Calculations on ZnNiCoTi (F-43m) with PET-OMat-S (machine-learned potential) yield a heat of formation of -0.36 eV per atom.
With HSE06, we obtain for CaBi2SiO6 (R3) (remark: doubtful: it includes the strain energy of another functional's geometry) a heat of formation of -1.97 eV per atom.
Calculations on FeRh5 (P4/mmm) with r²SCAN-L (remark: not the ground state) yield a DOS near E_F (about ±0.2 eV) of 1.280 states/eV per atom, a spin polarization near the Fermi level of 2.03 % and a largest on-site spin moment of 2.696 μB.
With TASK, we obtain for Cl (Cmce) (at a pressure of 1.5 GPa) (remark: doubtful) a hole effective mass (harmonic mean over directions) of 1.658 m0.
Calculations on TeSeO4 (Ima2) (under biaxial strain of -1.5% in the (100) plane) with PET-OMAD-S (machine-learned potential) yield an average volume per atom of 15.1 Å³ per atom. When unstrained TeSeO4 (P1) is measured, the volume is 15.14 Å³/atom (diffraction).
Calculations on CuNaSe (Cmme) with MACE-MPA-0 (machine-learned potential) (remark: doubtful: it relaxed to a cell whose proportions differ from the given one's by over 8%; without LO-TO splitting) yield a top zone-centre optical mode of 302 cm⁻¹.
Calculations on Pd2GeSe6 (C2/m) with MS-PBEl (remark: doubtful: it includes the strain energy of another functional's geometry) yield a heat of formation of -0.22 eV per atom.
Calculations on Mn3Ti5 (P4/mmm) (fixed Zr5Mn3 cell) with r2SCAN (remark: doubtful) yield a DOS near E_F (about ±0.2 eV) of 1.065 states/eV per atom, a spin polarization near the Fermi level of -53.82 % and a largest on-site spin moment of 2.703 μB.
With PET-OMat-S (machine-learned potential), we obtain for Cd12YGd3 (P-6m2) a heat of formation of -0.30 eV per atom.
With PET-OMat-S+D3(BJ) (machine-learned potential), we obtain for rhombohedral Bi2Se3 (R-3m) an average volume per atom of 28.4 Å³ per atom. In the lab, Bi2Se3 (R-3m) shows a volume of 28.38 Å³/atom (diffraction).
With HSE06, we obtain for PbAgSeF (P4/nmm) an average volume per atom of 20.4 Å³ per atom.
Calculations on TiNaSe4 (P21/c) (ε_biax = +3% in the (010) plane, all other strains zero) with HSE06 yield a calculated minimum direct band gap of 1.903 eV, an energy relative to the unstrained structure of 8.101 meV per atom and a ⟨σ_∥⟩ (tension positive) of 1.592 GPa.
Calculations on RhHf3 (Cmcm) with r2SCAN yield a heat of formation of -0.37 eV per atom.
Calculations on SnCaCl4 (C2/m) with r²SCAN+rVV10 yield a heat of formation of -1.93 eV per atom.
Calculations on Ga2SrAsPO7 (R3) (fixed CaGa2AsPO7 cell) with HSE06 yield a calculated band gap of 5.14 eV.
With GLLB-SC, we obtain for Al2PSb (I-42d) ([100] axis strained uniaxially by -2.4%) an average electron effective mass of 0.34 m0.
With PBEsol, we obtain for AgNi8In3 (R3m) (at 2.5 GPa) a DOS near E_F (about ±0.4 eV) of 1.063 states/eV per atom.
Calculations on Zn4Nb (R-3m) (fixed NbAu4 cell) with HSE06 yield a DOS near E_F (about ±0.2 eV) of 0.526 states/eV per atom.
Calculations on Cd6S2Se3Te (Pm) (uniaxial [001] strain of +1.6%, laterally clamped) with HSE06@PBE yield a calculated minimum direct band gap of 1.005 eV.
Calculations on B6NP5 (Pmm2) with PBEsol yield a hardness (Vickers, empirical estimate) of 22.38 GPa, a longitudinal wave velocity of the polycrystalline aggregate of 11.15 km/s, a polycrystalline transverse sound velocity of 6.955 km/s and a Debye temperature from elastic wave velocities of 1040 K.
With BEEF-vdW, we obtain for RhPdNi2Si2 (P4mm) (on the lattice of RhPdNi2Ge2) a DOS near E_F (about ±0.2 eV) of 0.383 states/eV per atom.
With r²SCAN+D3(BJ), we obtain for MoW3Se4Te4 (Cm) ([100] axis strained uniaxially by +2%) an a-axis lattice constant of 28.86 angstrom, a cell length b of 3.413 angstrom, a unit cell dimension c of 5.901 angstrom, a crystal density of 8.623 g/cm3, an avg. NN distance r_NN of 2.593 angstrom and a shortest Mo–neighbor distance in the first coordination shell of 2.537 angstrom.
With optB88-vdW, we obtain for Al2Cu2IrRu (Fmm2) a heat of formation of -0.05 eV per atom.
Calculations on Ba6Sr5CaMg4 (C2/m) (+2% biaxial strain in the (010) plane, other dimensions held) with PBEsol yield a DOS near E_F (about ±0.4 eV) of 1.306 states/eV per atom and a ⟨σ_∥⟩ (tension positive) of 0.553 GPa.
With r²SCAN+rVV10, we obtain for C20H10N4S2 (P-1) (at a pressure of 1 GPa) an average volume per atom of 10.3 Å³ per atom.
Calculations on Ir8Fe (I4/mmm) (ε_biax = +3% in the (001) plane, all other strains zero) with HSE06 yield a calculated band gap of 0.00 eV.
With HSE12s, we obtain for C5H4N2S2 (P21/m) a calculated minimum direct band gap of 1.586 eV.
With PBEsol, we obtain for Hg4PbMg2S7 (R3m) (remark: doubtful: the gap is so narrow that the bands may be inverted) a hole effective mass (harmonic mean over directions) of 0.164 m0.
With PBEsol, we obtain for BiSc4S3 (I4/mmm) ([110] axis strained uniaxially by +2%) a DOS near E_F (about ±0.2 eV) of 0.475 states/eV per atom, an energy relative to the unstrained structure of 2.127 meV per atom and a uniaxial stress σ (positive in tension) of 1.838 GPa.
With PET-OMAD-S+D3(BJ) (machine-learned potential), we obtain for SbAsTe3 (C2/m) an average volume per atom of 27.7 Å³ per atom.
With r2SCAN, we obtain for Al3GaSc3N7 (R3m) ([1-100] axis strained uniaxially by +1%) an average lateral strain of -0.218 %.
With HSE06, we obtain for α-quartz GeO2 an average electron effective mass of 0.42 m0.